First-principles data

Cs2AgAuCl6 in I4/mmm, #139, uniaxial strain ∥ [001]: +2.4%, transverse dimensions constant
functional: DFT-PBEsol
minimum optical phonon frequency ω_min at the Γ point (imaginary modes negative): 33.37 cm^-1

TlSbF8 in Amm2, #38
functional: DFT-HSE06
theoretical band-gap energy: 2.9 eV

neptunium (Np) in Im-3m, #229
functional: DFT-HSE06
V/N: 16 Å^3/atom
measured: Np (Pnma): volume 19.22 Å³/atom (diffraction)

Sb4SSe3Te2 in R3m, #160
functional: PET-OMAD-S+D3(BJ) (machine-learned potential)
formation energy per atom: -0.2 eV per atom

MnCoZrSi2 in I-4m2, #119
functional: DFT-r2SCAN
remark: doubtful
C44: 95.03 GPa
orbital moment m_orb of the most strongly magnetic element: 0.023 μB
Poisson's ratio (Voigt–Reuss–Hill average): 0.268
longitudinal acoustic velocity (polycrystalline average): 6.686 km/s
polycrystalline shear wave velocity: 3.763 km/s
θD from elastic constants: 512.7 K

Pd2Au8InSn in P-1, #2
functional: DFT-r2SCAN
distance from tin to the furthest atom in its first coordination sphere: 3.019 Å

Mg2Hg2ZnTe5 in R3m
functional: M11-L
average DOS within approximately ±0.2 eV of the Fermi level: 0.277 states/eV per atom

NiCo2HfO6 in R3
functional: DFT-PBEsol
remark: doubtful
average electron effective mass: 2.88 m0

C7H6N4Se in P-1, #2
functional: r²SCAN+D3(BJ)
remark: doubtful
average electron effective mass: 4.28 m0

silver(I) phosphate (Ag3PO4) in I-42m, #121
functional: DFT-r2SCAN
theoretical band-gap energy: 0.4 eV

TiMnInC in P6_3mc, #186
functional: SevenNet-0 (machine-learned potential)
formation energy per atom: -0.3 eV per atom

Ac4SiGeI4 in P2/m, #10, +2.4% biaxial strain parallel to (001), zero out-of-plane strain
functional: B1WC
theoretical band-gap energy: 1.1 eV